Task: estimate the PBEsol result for CoRh4 [I4/m].
Answer: average volume per atom 13 Å3/atom

Q: What does r2SCAN+rVV10 give for MgCr2Cl6 [C2/m]?
A: The average volume per atom is 22 Å3/atom.

Task: estimate the GFN1-xTB (tight binding) result for InGa3Al4N2P6 [Cm].
Answer: average volume per atom 20 Å3/atom

Q: What does rev-vdW-DF2 give for MgLi4P2 [Cmmm]?
A: The average volume per atom is 17 Å3/atom.

Task: estimate the PET-OMAD-S (machine-learned potential) result for D022 TaPd3 [I4/mmm].
Answer: average volume per atom 15 Å3/atom
Experimentally, TaPd3 (I4/mmm) has a volume of 15.01 Å³/atom (diffraction).

Q: What does HSE06 give for rocksalt GaP?
A: The average volume per atom is 17 Å3/atom.
Measurements on GaP (F-43m) find a volume of 20.24 Å³/atom (diffraction).

Task: estimate the HSE06 result for L12 Ni3Ge [Pm-3m].
Answer: average volume per atom 11 Å3/atom

Task: estimate the PBEsol result for Ti3Co3RhAl [C2221].
Answer: average volume per atom 13 Å3/atom

Q: What does PBEsol give for Cu3AsTe4 [I-42m]?
A: The average volume per atom is 26 Å3/atom.

Task: estimate the PBEsol result for Mg4CdHgS6 [P1].
Answer: average volume per atom 23 Å3/atom

Task: estimate the r2SCAN result for Al6C3N2 [R-3m] (-1% strain applied along the [1-100] axis).
Answer: average volume per atom 11 Å3/atom
Experiment gives unstrained Al6C3N2 (R-3m) a volume of 11.08 Å³/atom (diffraction).

Task: estimate the GFN1-xTB (tight binding) result for NaCl-type GaN (ε_biax = +1.5% in the (110) plane).
Answer: average volume per atom 11 Å3/atom
Experimentally, unstrained GaN (P63mc) has a volume of 11.52 Å³/atom (diffraction).

Task: estimate the PBEsol result for trirutile CuTa2O6 (-1.5% strain applied along the [110] axis).
Answer: average volume per atom 11 Å3/atom

Task: estimate the r2SCAN+rVV10 result for ZrSn3S7Te [P3m1] (-1.6% strain applied along the [1-100] axis).
Answer: average volume per atom 24 Å3/atom

Q: What does HSE06 give for MgCdZnSe3 [P63mc] (at 6 GPa)?
A: The average volume per atom is 24 Å3/atom.

Q: What does WC give for cubic antiperovskite Ba3SnO?
A: The average volume per atom is 32 Å3/atom.
In the lab, it shows a volume of 32.34 Å³/atom (diffraction).

Task: estimate the HISS result for Sr3Al2In4 [C2/m].
Answer: average volume per atom 29 Å3/atom

Task: estimate the EAM (force field) result for Zr5Cu3 [P4/mmm] (ε_biax = +1.5% in the (001) plane).
Answer: average volume per atom 19 Å3/atom

Q: What does PBEsol give for AuAsO2 [C2/m]?
A: The average volume per atom is 15 Å3/atom.

Q: What does PET-OMat-S (machine-learned potential) give for Nb7Pt [I4/mmm]?
A: The average volume per atom is 18 Å3/atom.

Q: What does SevenNet-0+D3(BJ) (machine-learned potential) give for C4H8N3O4P [P1] (P = 4.5 GPa)?
A: The average volume per atom is 8 Å3/atom.
As measured, C4H8N3O4P (P1) at ambient pressure has a volume of 9.61 Å³/atom (293 K, diffraction).

Q: What does MACE-MPA-0 (machine-learned potential) give for BaSrP2O6 [Cm]?
A: The average volume per atom is 17 Å3/atom.

Q: What does r2SCAN+rVV10 give for Sn2GeS6 [P-3m1]?
A: The average volume per atom is 22 Å3/atom.

Q: What does LDA give for SrPO3 [I4/mmm]?
A: The average volume per atom is 11 Å3/atom.

Task: estimate the PET-OMat-S (machine-learned potential) result for GdNiIn2 [Cmcm].
Answer: average volume per atom 21 Å3/atom

Q: What does PBEsol give for Hf4Si5Ge3 [Cm]?
A: The average volume per atom is 16 Å3/atom.

Task: estimate the PET-MAD-S 1.6 (machine-learned potential) result for Ag5Li3 [P4/mmm] (ε_biax = +0.5% in the (110) plane).
Answer: average volume per atom 18 Å3/atom

Q: What does r2SCAN give for Ge6Si5C3 [Cm]?
A: The average volume per atom is 17 Å3/atom.

Task: estimate the PBEsol result for V2MoO6 [P-31m] (+2.4% biaxial strain in the (0001) plane).
Answer: average volume per atom 10 Å3/atom

Task: estimate the PBEsol result for CoNi2Zn [P4/mmm].
Answer: average volume per atom 11 Å3/atom

Task: estimate the PBEsol result for Ti3SbO2 [P-3m1] (at 3 GPa).
Answer: average volume per atom 12 Å3/atom

Task: estimate the r2SCAN result for Ni3Zn2PtCu9 [Cm].
Answer: average volume per atom 12 Å3/atom